DFT results

When LiPdCd2 (Fm-3m) is calculated with GGA-PBEsol, the mean atomic volume is 16.6 Å3/atom.
We ran r2SCAN meta-GGA on LuCuSi (P-6m2) and found that its mean atomic volume is 17.2 Å3/atom. Experiment gives LuCuSi (P63/mmc) a volume of 17.33 Å³/atom (diffraction).
When radium bismuth tantalum oxide (Ra2BiTaO6) (I4/m, no. 87) is calculated with r2SCAN meta-GGA, the mean atomic volume is 16.3 Å3/atom.
We ran r2SCAN meta-GGA on intermetallic Ac4PtTl12 (Im-3m, no. 229) and found that its mean atomic volume is 29.5 Å3/atom.
When intermetallic ReRuOs2 (Pmm2, no. 25) is calculated with r2SCAN meta-GGA, the mean atomic volume is 14.0 Å3/atom.
When thallium copper oxide (TlCuO) (P2_1/m, no. 11) is calculated with HSE06 hybrid DFT, the mean atomic volume is 22.2 Å3/atom.
When Cs2PoSe3 (Cm, no. 8) is calculated with r2SCAN+rVV10, the mean atomic volume is 41.7 Å3/atom.
We ran r2SCAN meta-GGA on intermetallic YThRu4 (F-43m, no. 216) and found that its mean atomic volume is 18.1 Å3/atom.
We ran r2SCAN+rVV10 on CuCrS2 (R3m) and found that its mean atomic volume is 16.1 Å3/atom. Measurements on it find a volume of 16.35 Å³/atom (diffraction).
When magnesium rhodium arsenide (MgRh2As) (Fm-3m, no. 225) is calculated with r2SCAN meta-GGA, the mean atomic volume is 14.3 Å3/atom.
When lanthanum aluminum silicide (LaAlSi2) (P-3m1, no. 164) is calculated with r2SCAN meta-GGA, the mean atomic volume is 21.7 Å3/atom. Measurements on LaAlSi2 (P-3m1) find a volume of 21.80 Å³/atom (diffraction).
We ran r2SCAN meta-GGA on yttrium bismuth oxide (Y3Bi5O12) (I-43m, no. 217) and found that its mean atomic volume is 16.6 Å3/atom.
We ran r2SCAN+rVV10 on RbAuSe (Cmcm) and found that its mean atomic volume is 31.3 Å3/atom. Measurements on it find a volume of 31.76 Å³/atom (diffraction).
We ran r2SCAN+rVV10 on Y2CdS4 thiospinel and found that its mean atomic volume is 25.1 Å3/atom.
When sodium cadmium phosphide (NaCdP) (P4/nmm, no. 129) is calculated with r2SCAN+rVV10, the mean atomic volume is 21.7 Å3/atom.
We ran r2SCAN+rVV10 on barium calcium chloride (BaCa2Cl6) (P-31m, no. 162) and found that its mean atomic volume is 31.0 Å3/atom.
When intermetallic LuZn3Ga (I4mm, no. 107) (ISPIN = 1) is calculated with r2SCAN meta-GGA, the mean atomic volume is 17.2 Å3/atom.
We ran GGA-PBE on intermetallic Ta5Mo2Re (P4/mmm, no. 123) and found that its mean atomic volume is 17.1 Å3/atom.
We ran r2SCAN meta-GGA on LiBaIrH6 (R3m) and found that its mean atomic volume is 12.8 Å3/atom.
When BaGaO(BO3) (P3) is calculated with GGA-PBEsol, the mean atomic volume is 13.8 Å3/atom.
We ran r2SCAN meta-GGA on magnesium nickel hydride (MgNiH3) (Pm-3m, no. 221) and found that its mean atomic volume is 7.3 Å3/atom.
We ran rev-vdW-DF2 on SiHCl (P2_1/m, no. 11) and found that its mean atomic volume is 20.4 Å3/atom.
We ran r2SCAN+rVV10 on TiWO2(PO4)2 (Pc, no. 7) and found that its mean atomic volume is 13.3 Å3/atom.
We ran GGA-PBEsol on Na2(NO2)(NO3) (P1, no. 1) and found that its mean atomic volume is 13.4 Å3/atom.
We ran GGA-PBEsol on thallium selenide (Tl5Se3) (R-3m, no. 166) and found that its mean atomic volume is 29.2 Å3/atom.
When rubidium niobium chloride (RbNbCl6) (F-43m, no. 216) is calculated with r2SCAN+rVV10, the mean atomic volume is 30.1 Å3/atom.
When Li3AlF6 (C2) is calculated with r2SCAN meta-GGA, the mean atomic volume is 9.8 Å3/atom.
We ran GGA-PBEsol on SrHf3S6 (C2/m) and found that its mean atomic volume is 23.3 Å3/atom.
When SrCo2BP (I4mm, no. 107) is calculated with r2SCAN+rVV10, the mean atomic volume is 14.7 Å3/atom.
When sodium lithium zinc phosphide (NaLiZn2P2) (P6_3mc, no. 186) is calculated with r2SCAN+rVV10, the mean atomic volume is 18.6 Å3/atom.
We ran r2SCAN+rVV10 on barium magnesium nickel hydride (BaMg2NiH8) (P-3m1, no. 164) and found that its mean atomic volume is 10.1 Å3/atom.
We ran r2SCAN meta-GGA on lithium yttrium copper silicide (Li2YCu2Si2) (P6_3/mmc, no. 194) and found that its mean atomic volume is 16.1 Å3/atom.